MgCd3 (P63/mmc): calculated and measured properties

Shear modulus: lab: 11 GPa (Voigt average from measured stiffnesses) | calculated: DFT (LDA) 17 GPa
Band gap: lab: 0 eV (DO_19, a metal, no gap) | calculated: DFT (LDA) 0.00 eV
Volume: lab: 21.22 Å³/atom (diffraction) | calculated: DFT (LDA) 19.51 Å³/atom
Bulk modulus: lab: 40.1 GPa (Voigt average from measured stiffnesses) | calculated: DFT (LDA) 65 GPa
Formation energy: lab: -20.8 kJ/mol for Cd3Mg, or -0.0538 eV/atom (formation enthalpy, 298 K) | calculated: DFT (LDA) -0.089 eV/atom